Within hybrid DFT (HSE06), Sn4PbGeSi2 [Cm, monoclinic] ((001) biaxial strain, ε = +1.5%) is found to have a theoretical E_gap of 0.00 eV.

Within hybrid DFT (HSE06), ordered Mg0.25Cd0.5Zn0.25S0.25Se0.75 [Pm, monoclinic] is found to have a theoretical E_gap of 1.90 eV.

Within DFT (r2SCAN), the lanthanum indium telluride LaInTe2 [R3m, rhombohedral] (uniaxial [11-20] strain of +1%) is found to have a theoretical E_gap of 0.87 eV.

the barium strontium oxide Ba2SrO3 [Cmcm, orthorhombic] (at 3 gigapascals) was studied in hybrid DFT (HSE06), where its theoretical E_gap equals 3.99 eV.

LiYAuAl intermetallic [F-43m, cubic] was studied in WC, where its theoretical E_gap equals 0.26 eV.

Within MS0, YLuTa2O8 [C2] is found to have a theoretical E_gap of 4.53 eV.

Within hybrid DFT (HSE06), LaSH [P-6m2, hexagonal] is found to have a theoretical E_gap of 2.88 eV.

LiLa2TaS4O2 [P1, triclinic] was studied in vdW-DF2, where its theoretical E_gap equals 1.58 eV.

HgZn5S4Te2 [Cm, monoclinic] was studied in PBEsol+D3, where its theoretical E_gap equals 0.65 eV.

Within hybrid DFT (HSE06), Ba3InO4F [I4/mcm] is found to have a theoretical E_gap of 4.75 eV.

Within DD-RSH-CAM, ordered NaAl0.5Ga0.5Se2 [I-42m, tetragonal] is found to have a theoretical E_gap of 3.53 eV.

Within HSE12s, TiMnPt2 intermetallic [I4/mmm, tetragonal] is found to have a theoretical E_gap of 0.00 eV.

Within HISS, the indium zirconium fluoride In2ZrF6 [C2/m, monoclinic] ([100] axis strained by +2%, remaining dimensions unchanged) is found to have a theoretical E_gap of 3.67 eV.

Within HSEsol, ordered Sc2Si0.5Ge0.5S [I-4m2, tetragonal] is found to have a theoretical E_gap of 0.00 eV.

Sb2S2Se [R-3m] (-2.25% biaxial strain in the (0001) plane) was studied in HSE06+D3, where its theoretical E_gap equals 1.03 eV. In the lab, Sb2S2Se (alloy, Pnma) shows a band gap of 1.42 eV (film, optical transmission).

SnSTe [C2/m, monoclinic] was studied in hybrid DFT (HSE06), where its theoretical E_gap equals 0.00 eV.